Simulation summary

r2SCAN run on double perovskite cesium sodium iron chloride finished: volume = 27.8 Å3/atom [measured: volume 27.64 Å³/atom (300 K, diffraction)]
r2SCAN+U run on monoclinic KAgTiF7 (#4) finished: volume = 15.0 Å3/atom
PBEsol run on tetragonal CsRuAs (#129) finished: volume = 26.6 Å3/atom
r2SCAN run on orthorhombic LuCoBeSi (#36) finished: volume = 14.3 Å3/atom
PBE run on orthorhombic calcium stannate (#62) finished: volume = 12.8 Å3/atom [measured: volume 12.42 Å³/atom (diffraction)]
r2SCAN run on orthorhombic PtBi2I (#51) finished: volume = 30.3 Å3/atom
r2SCAN run on K7Gd4Cu4Mo8O40 (P1) finished: volume = 15.6 Å3/atom
HSE06 run on hexagonal Ba5Re3O15Cl (#185) finished: volume = 17.1 Å3/atom
PBE run on tetragonal tin selenide (#129) finished: volume = 29.6 Å3/atom [measured: SnSe (Fm-3m): volume 27.27 Å³/atom (diffraction)]
r2SCAN+U run on rhombohedral MgMn3Fe8O16 (#160) finished: volume = 10.9 Å3/atom
HSEsol run on La3SbSe3 (Pnma) finished: volume = 30.0 Å3/atom
r2SCAN run on CaLa2MgAl2 (Amm2) finished: volume = 30.8 Å3/atom